NbW2Si6 (Fmmm), (001) surface, 13.7 Å film by PBE => vacuum work function 4.5 eV
LiAl3, (111) film, about 12 Å thick, with Mg for the outermost Al by PBE+D3 => vacuum work function 3.9 eV
HfZr intermetallic (P-6m2, hexagonal), (11-20) facet, 7.9 Å thin film by r²SCAN => vacuum work function 3.1 eV
VFe2Co intermetallic (P4/mmm, tetragonal), (1 1 0) facet, 8.1 Å thin film by PW91 (remark: doubtful) => vacuum work function 4.6 eV
CsCl-type cobalt monoaluminide, (1 1 0) facet, 12.1 Å thin film by PBE => vacuum work function 4.9 eV
molybdenum rhenium sulfide MoReS4, freestanding sheet by PBEsol => vacuum work function 4.5 eV
scandium platinum silicide Sc2Pt3Si2 (Pbam, orthorhombic), (0 1 0) facet, 4.3 Å thin film by PBE => vacuum work function 3.5 eV
AgCd intermetallic (P-6m2, hexagonal), (11-20) facet, 6.0 Å thin film by PBEsol => vacuum work function 4.2 eV
Au2Al intermetallic, slab cut parallel to the (110) plane, roughly 9 Å in thickness, outermost Al sites occupied by Be by PBE => vacuum work function 4.9 eV
rocksalt niobium(IV) carbide (Fm-3m, cubic), (0 0 1) facet, 11.2 Å thin film by PBE => vacuum work function 3.7 eV [experiment: NbC (Fm-3m): work function = 3.8 eV]
VSn2S3Se3 (Cm, monoclinic), freestanding sheet, N = 2 layers by LDA (remark: doubtful) => vacuum work function 5.7 eV
Ta (tantalum metal) (Im-3m, cubic), (1 1 0) facet, 7.0 Å thin film by PBE => vacuum work function 4.8 eV [experiment: work function = 4.8 eV (bcc, (110) face)]
B11 ZrAg (P4/nmm), (100) surface, 6.9 Å film by PBEsol => vacuum work function 3.6 eV
MnFeNi (P3m1), (11-20) surface, 6.1 Å film by PBE (remark: doubtful) => vacuum work function 4.5 eV
Nb2VN3 (Pmn21), (100) surface, 7.3 Å film by PBEsol => vacuum work function 3.7 eV
iridium nickel silicide IrNiSi2 (Pmc21, orthorhombic), (0 1 0) facet, 11.9 Å thin film by r²SCAN => vacuum work function 4.7 eV
PtGe2 (Pnnm), (001) surface, 4.4 Å film by LDA => vacuum work function 5.1 eV
WMo2 intermetallic (Fmmm, orthorhombic), (0 0 1) facet, 6.7 Å thin film by PW91 => vacuum work function 4.3 eV
ThPdSn intermetallic (F-43m, cubic), (1 1 0) facet, 11.9 Å thin film by r²SCAN => vacuum work function 3.5 eV
LaCu2 intermetallic (P6/mmm, hexagonal), (11-20) facet, 10.7 Å thin film by PBE+D4 => vacuum work function 3.4 eV
AuCuSn2 intermetallic (Pnnm, orthorhombic), (0 0 1) facet, 8.8 Å thin film by PBE => vacuum work function 4.4 eV
3R-NbS2 (R3m), sheet, 2 layers by PBE+D3(BJ) => vacuum work function 6.1 eV
AuIn4 intermetallic (C2/m, monoclinic), (1 0 0) facet, 12.1 Å thin film by AM05 => vacuum work function 3.9 eV
magnesium silver nitride MgAgN (Pnma, orthorhombic), (0 1 0) facet, 5.4 Å thin film by PBEsol => vacuum work function 4.4 eV
PtAu intermetallic (P4/mmm, tetragonal), (1 0 1) facet, 6.4 Å thin film by PBE => vacuum work function 5.0 eV
Ti (P6/mmm), (0001) surface, 10.3 Å film by PBEsol => vacuum work function 3.7 eV [experiment: Ti (P63/mmc): work function = 4.6 eV ((0001) face)]
L12 PtNi3, (1 1 1) facet, 4.2 Å thin film by LDA => vacuum work function 5.6 eV
InAg3 (I4/mmm), (100) surface, 6.3 Å film by PBE+D4 => vacuum work function 4.1 eV
TaSi2, (0001) film, about 11 Å thick, with Nb for the outermost Ta by r²SCAN+SOC => vacuum work function 4.1 eV
TiAl2, (001) film, about 12 Å thick, with Ge for the outermost Al by PBE => vacuum work function 3.8 eV
Pt3Au2Cu intermetallic, slab cut parallel to the (100) plane, about 9 Å thick, orientation given in the ordered crystal's axes, with nickel in place of the outermost gold by PBE => vacuum work function 4.9 eV
Mo4Ag intermetallic (Fmmm, orthorhombic), (0 1 0) facet, 6.6 Å thin film by LDA => vacuum work function 5.1 eV